Calculated properties

formula; space group; system; experimental value; theory; result
Mg2CaF6; No. 162; -; -; r²SCAN; "mean surface energy of the equilibrium shape 0.68 J/m²; flatness of the equilibrium shape 1.11; elongation of the equilibrium shape 1; sphericity of the equilibrium shape 0.91; formation energy of a 5 nm particle -3.877 eV per atom"
SbTe2; No. 12; -; -; optB86b-vdW; net moment 0.0 μB/atom
Ga2SiS; I-42d; Cr on Ga's site; -; the study of a defect (r²SCAN, against HSE06's band edges); defect's formation energy in mid-gap, under the growth that favours it 1.87 eV
MoLiRb2Cl6(111); No. 225; -; -; the study of adsorption in HSE06+D4 (starting from r²SCAN's structures); adsorption energy of CO by HSE06+D4 -0.31 eV
Ca3Mg2Ni13; R-3m; -; -; r²SCAN; "density 6.25 g/cm³; energy above competing phases 19 meV/atom; cohesive energy 4.01 eV/atom; states at Fermi level 0.71 per eV per atom"
W2B (ditungsten boride); No. 140; (312)-oriented surface; -; GGA-PBEsol; surface energy 3.7 J/m2
Ga2BaSiS6; No. 1; neutral vacancy on the S sublattice (V_S); -; r²SCAN; change of the net moment by a vacancy 0.00 μB
GaAl3N4; Pm; -; -; r²SCAN+rVV10; net moment 0.0 μB/atom
Ti8N5; No. 115; -; -; r²SCAN+rVV10; energy of formation -1.6 eV/atom
MoW; No. 227; -; -; r²SCAN; phonon-limited resistivity at 300 K 6 μΩ cm
RhEuSr3O6; No. 167; -; -; r²SCAN; calculated least direct gap 0.41 eV
Mg8InSb7F40; P1; (010) surface; -; r²SCAN; surface energy 0.3 J/m2
C15 Al2Ca; No. 227; -; volume 21.49 Å³/atom (diffraction); r²SCAN; volume 21 Å³/atom
TiBi2O5; No. 36; -; -; r²SCAN; "density 7.30 g/cm³; energy above competing phases 14 meV/atom; cohesive energy 5.00 eV/atom"
BiPbTl2; No. 99; -; -; GGA-PBEsol; bulk modulus 37 GPa
AlGaSb2(112); No. 115; -; -; r²SCAN+rVV10; surface energy 0.7 J/m2
Zn(BF4)F; C2/c; -; -; r²SCAN+rVV10; energy of formation -2.9 eV/atom
Zr4O(2-1-16); No. 148; -; -; r²SCAN+rVV10; surface energy 2.1 J/m2
InLa2N; No. 63; -; -; r²SCAN; volume 24 Å³/atom
Au12Pd5Ba2; No. 166; compare: mixture; -; LDA against the same mixture relaxed again; energy in LDA above the mixture of its competing phases 11 meV per atom
Tl3NaSe4(121); No. 13; -; -; r²SCAN+rVV10; surface energy 0.3 J/m2
MoNa3N3; No. 9; -; -; r²SCAN+rVV10; volume 15 Å³/atom
OsNd2Si2; No. 12; -; -; r²SCAN; "shear modulus 54 GPa; Young's modulus 135 GPa"
Fe3B4(112); No. 71; slab: large; -; learned potential, on a structure that it relaxed and DFT didn't; adsorption energy of F by a learned potential, on a structure that it relaxed and DFT didn't -0.848 eV